Computed values

According to HSE06, HfS₇SeSn₃ in R3m (under biaxial strain of -0.8% in the (0001) plane) has a cell volume per atom of 23.6 Å³ per atom.
According to PBEsol, AuLa₂LiO₂Te₂ in P4̄m2 (in the unit cell of LiLa₂AuO₂Se₂) has an elastic modulus C13 of 87.92 GPa, an elastic modulus C33 of 113.9 GPa, an elastic modulus C44 of 38.60 GPa, a Poisson's ratio (Hill) of 0.334, a polycrystalline longitudinal sound velocity of 4.370 km s⁻¹ and a speed of sound (shear waves, polycrystal) of 2.180 km s⁻¹.
According to HSE06, CaCuZnGe2 in I-4m2 has an elastic modulus C33 of 148.9 GPa, an elastic modulus C44 of 52.41 GPa, a Poisson's ratio (Hill) of 0.232, a polycrystalline longitudinal sound velocity of 4.912 km s⁻¹, a speed of sound (shear waves, polycrystal) of 2.902 km s⁻¹ and a Debye temperature from elastic constants of 362.8 K.
According to HSE06, PdPt₅Ta₄ in P4/mmm ([100] axis strained uniaxially by +3%) (remark: doubtful) has an elastic strain energy of 15.94 meV per atom.
According to HSE06, Pb3Te2Br2 in C2/m has a theoretical minimum direct band gap of 1.622 eV and a median optical excitation energy of 3.542 eV.
At the PBEsol level, SiO2 in Fd-3m (+1.5% uniaxial strain along [111]) shows a theoretical minimum direct band gap of 5.381 eV. Experimentally, unstrained SiO2 (P42/mnm) has an optical gap of 8.75 eV (single crystal, 290 K, optical absorption threshold).
At the r2SCAN level, Ru5Ni2Si4 in P3m1 (on the lattice of Ru5Ni2Ge4) shows a magnetic moment of 0.14 μB per atom.
At the PBEsol level, Cu₂Ga₄VZr in P4mm ([100] axis strained uniaxially by -3%) shows a cell volume per atom of 14.7 Å³ per atom.
At the r2SCAN level, La₃Lu₂O₉Y in P3m1 shows a cell volume per atom of 14.7 Å³ per atom.
At the DD-r²SCANH level, montroydite (HgO) in Pnma (-2.4% uniaxial strain along [010]) shows a theoretical minimum direct band gap of 2.756 eV and a median optical excitation energy of 7.017 eV.
According to r2SCAN, As₄Hf₂Pd in P4̄m2 (+1.5% [110]/[001] shear strain) has a density of states N(E) averaged over approximately EF ± 0.2 eV of 0.341 states/eV per atom, an elastic strain energy of 0.773 meV per atom and a shear stress of 0.891 GPa.
At the r2SCAN level, CrAl in Fd-3m (+1.5% biaxial strain in the (110) plane) shows a maximum local spin moment of 2.954 μB, a M_orb for the most magnetic atomic species of -0.013 μB, an elastic strain energy of 4.966 meV per atom and a mean biaxial stress (tension positive) of 3.719 GPa.
At the r2SCAN level, Ga₂Se₂Te in I4₁md (under biaxial strain of +1.5% in the (001) plane, other dimensions fixed) (remark: doubtful) shows a hole effective mass (harmonic mean over directions) of 0.530 m_0.
At the PET-OMat-S (machine-learned potential) level, TaCoNiAl in F-43m shows a shear modulus (VRH average) of 38.19 GPa, a VRH Young's modulus of 107.6 GPa, an elastic modulus C11 of 215.9 GPa, an elastic modulus C12 of 186.5 GPa, an elastic modulus C44 of 70.71 GPa and a Poisson's ratio (Hill) of 0.409.
According to PBEsol, LaNaO₆Ti₂ in P4/mmm (remark: doubtful) has an electron band mass of 0.60 m_0.
According to PBEsol, RuSeTeTi₆ in P6̄2m has a density of states N(E) averaged over approximately EF ± 0.4 eV of 0.908 states/eV per atom, a shear modulus (VRH average) of 63.87 GPa, a VRH Young's modulus of 166.3 GPa, a largest normal-mode wavenumber at the simulation cell's Brillouin-zone center of 313.2 cm⁻¹, an energy per atom referenced to the P6̄ atomic arrangement of 1.505 meV per atom and a Poisson's ratio (Hill) of 0.302.